First-principles data

HSE06 run on Ba2ZnS3 (Pnma), -0.8% biaxial strain in the (001) plane finished: unit-cell parameter a = 11.97 angstrom, unit-cell parameter b = 4.186 angstrom, c = 12.74 angstrom, crystal density = 4.537 g/cm³, average nearest-neighbor distance ⟨d_NN⟩ = 2.626 angstrom, shortest bond length from S to its first coordination sphere = 2.321 angstrom; vs observed: Ba2ZnS3 (Pnma): a = 12.05, b = 4.21, c = 12.65 Å (diffraction, on the paper's own axes); unstrained Ba2ZnS3 (orthorhombic, Pnma): density = 4.5 g/cm³ (experimental)